AgSrSb in P-62m was studied in r2SCAN+rVV10, where its V/N equals 26.9 Å³ per atom. In the lab, AgSrSb (P63/mmc) shows a volume of 27.93 Å³/atom (diffraction).

Within r2SCAN+rVV10, C10H10Cl6N2O2U in P-1 is found to have a V/N of 14.2 Å³ per atom. Measurements on it find a volume of 14.89 Å³/atom (293 K, diffraction).

Within r2SCAN+rVV10, CaBaAsH in P6_3mc is found to have a V/N of 27.9 Å³ per atom.

MoSc3C4 in Immm was studied in r2SCAN, where its V/N equals 11.9 Å³ per atom.

Within r2SCAN, Zn2Rb3Cs3O5 in Cm is found to have a V/N of 23.8 Å³ per atom.

Within r2SCAN, strontium peroxide in Pnma is found to have a V/N of 15.2 Å³ per atom. Measurements on SrO2 (I4/mmm) find a volume of 13.76 Å³/atom (diffraction).

Within r2SCAN, Ag5Ca4Si3 in Cm is found to have a V/N of 21.2 Å³ per atom.

Tm2LaCs3Te6 in C2/m was studied in r2SCAN+rVV10, where its V/N equals 39.5 Å³ per atom.

C16H18RuS2 in P-1 was studied in r2SCAN+rVV10, where its V/N equals 9.3 Å³ per atom.

Within r2SCAN, Zn2Ba2Ge in C2/m is found to have a V/N of 31.0 Å³ per atom.

Within r2SCAN, Nb4MgS8 in P6_3/mmc is found to have a V/N of 19.3 Å³ per atom.

Within r2SCAN+rVV10, MoSe4I in P-1 is found to have a V/N of 27.6 Å³ per atom.

Rh4Cu3LaO12 in Im-3 was studied in r2SCAN+U, where its V/N equals 10.5 Å³ per atom.

Cd2AgIO6 in R3 was studied in r2SCAN, where its V/N equals 13.5 Å³ per atom.

Within r2SCAN+rVV10, TlI2Br6 in C2/c is found to have a V/N of 35.6 Å³ per atom.

AlKRb2H6 in Fm-3m was studied in r2SCAN, where its V/N equals 16.0 Å³ per atom.